Benchmark for CdPSe3 (R-3)

Lattice constant c: expt.: 20.056 Å (295 K, powder X-ray diffraction); 19.97 Å (rhombohedral) | calculated: rev-vdW-DF2 20.07 Å; r²SCAN+D3(BJ) 20.13 Å
Density: expt.: 5.2 g/cm³ (rhombohedral, calculated from X-ray cell); 5.03 g/cm³ (rhombohedral, experimental density) | calculated: r²SCAN+D4 5.04 g/cm³; vdW-DF3-opt2 5.16 g/cm³; r²SCAN+D3(BJ) 5.104 g/cm³; vdW-DF-cx 5.23 g/cm³; rev-vdW-DF2 5.061 g/cm³; r²SCAN+rVV10 5.09 g/cm³; r²SCAN 4.81 g/cm³; HSE06+D3 5.39 g/cm³
Band gap: expt.: 2.28 eV (rhombohedral) | calculated: r²SCAN+D4 1.65 eV; G0W0 with spin-orbit coupling 2.32 eV; r²SCAN+D3(BJ) 1.66 eV; r²SCAN 1.60 eV; DD-r²SCANH with spin-orbit coupling 2.45 eV; HSE06@PBE 2.05 eV; HSE 2.14 eV; HSE06+D3(BJ) 2.29 eV; GLLB-SC 2.25 eV; DD-RSH-CAM with spin-orbit coupling 2.48 eV; PBE0@PBE 2.71 eV; G0W0 from r²SCAN 2.39 eV; r²SCAN+rVV10 1.64 eV; LDA 0.95 eV
Lattice constant a: expt.: 6.49 Å (rhombohedral); 6.508 Å (295 K, powder X-ray diffraction); 6.512 Å (rhombohedral) | calculated: rev-vdW-DF2 6.563 Å; r²SCAN+D3(BJ) 6.516 Å